MnPt₂Si (Cmcm) | r²SCAN | average volume per atom 14.9 Å³ per atom
Dy₄HgSe₂ (Cmcm) | r2SCAN+rVV10 | average volume per atom 25.9 Å³ per atom
Sm2Pd4Ga3 (C2/m) | r²SCAN | average volume per atom 19.0 Å³ per atom
Sr2Rh3Sn (R-3m) | r²SCAN | average volume per atom 20.6 Å³ per atom
Pd4Au5 (I4/mmm) | r²SCAN | average volume per atom 16.3 Å³ per atom
CaNbO₃ (Pnma) | GGA-PBEsol | average volume per atom 12.1 Å³ per atom
Al₈Ga₇NiSb₁₆ (P1) | GGA-PBEsol | average volume per atom 28.4 Å³ per atom
Al₈NSb₇ (F4̄3m) | r2SCAN+rVV10 | average volume per atom 26.0 Å³ per atom
IrLa₃Sn (Pnma) | r²SCAN | average volume per atom 31.0 Å³ per atom
Cu₁₀Sn₃ (P6₃/m) | r²SCAN | average volume per atom 13.9 Å³ per atom; vs measured: volume = 14.02 Å³/atom (diffraction)
Ag16Al9B7S32 (I-4), no spin | B3LYP | average volume per atom 19.9 Å³ per atom
DyPt₂Si₂ (P4/nmm) | r²SCAN | average volume per atom 17.1 Å³ per atom
ZrRuAs (P-62m) | r²SCAN | average volume per atom 16.4 Å³ per atom
Bi₃InO₇ (C222₁) | HSE | average volume per atom 14.4 Å³ per atom
Br₄₈Er₇LaNa₂₄ (P1̄) | r2SCAN+rVV10 | average volume per atom 28.6 Å³ per atom
Cu3ScSe3 (R-3) | r²SCAN | average volume per atom 18.5 Å³ per atom